With PBE, we obtain for the (010) surface of GaAl2AsSb2 (Imm2) (film thickness 19.1 Å) an electron affinity of 4.2 eV.

Calculations on a sheet of stannous oxide (SnO) (Pmn2_1) (2 layers thick) with PBE+D3(BJ) yield an electron affinity of 3.1 eV. Measurements on SnO (P4/nmm) find an electron affinity of 3.8 eV (printed film about 4 nm thick, UPS).

Calculations on the (010) surface of Sn2CdSeTe2 (P2_1/m) (film thickness 8.8 Å) with LDA yield an electron affinity of 4.4 eV.

With rev-vdW-DF2, we obtain for a sheet of rhombohedral chromium trichloride (R-3) (layer count 1) an electron affinity of 5.0 eV.

Calculations on a (11-20) film of gallium(III) phosphide (GaP) (~8 Å thick, outermost P replaced by N) with PBE yield an electron affinity of 4.3 eV.

Calculations on a sheet of CdCl2-type cobalt dichloride (R-3m) (3 layers thick) with HSE03 yield an electron affinity of 4.2 eV.

Calculations on the (111) surface of cesium hexachlorotellurate (Cs2TeCl6) (Fm-3m) (film thickness 5.8 Å) with HSE06@PBE yield an electron affinity of 3.0 eV.

Calculations on a sheet of Mg4H2O5 (P-3m1) (layer count 1) with PBE+D3(BJ) (remark: doubtful) yield an electron affinity of 1.0 eV.

With PBEsol, we obtain for the (11-20) surface of Ga2Al3Sb5 (Cm) (4.3 Å film) an electron affinity of 3.8 eV.

With HSE06@PBE, we obtain for a sheet of BiSbSe2Te (R3m) (2 layers thick) an electron affinity of 4.5 eV.

Calculations on the (001) surface of YNbO4 (P2/c) (5.3 Å film) with PBEsol yield an electron affinity of 3.2 eV.

Calculations on the (010) surface of SnSiO4 (Pc) (5.3 Å film) with LAK yield an electron affinity of 5.2 eV.

With LDA, we obtain for the (11-20) surface of Pb2SSe (R-3m) (film thickness 4.3 Å) an electron affinity of 3.4 eV.

Calculations on a sheet of 2H-tin(IV) sulfide (4 layers thick) with revPBE+D3(BJ) yield an electron affinity of 5.2 eV. When SnS2 (P-3m1) is measured, the electron affinity is 4.16 eV (single crystal, 300 K, slight surface contamination, possible band bending, XPS and IPES).

With r2SCAN, we obtain for the (100) surface of In3Ga2As5 (Imm2) (8.4 Å film) an electron affinity of 3.8 eV.

With PBE0@PBE, we obtain for a sheet of 3R-molybdenum ditelluride (4 layers thick) (remark: doubtful) an electron affinity of 3.4 eV. Experimentally, MoTe2 (P63/mmc) has an electron affinity of 4.14 eV (film, 5.6 nm, UPS valence edge combined with the Tauc gap).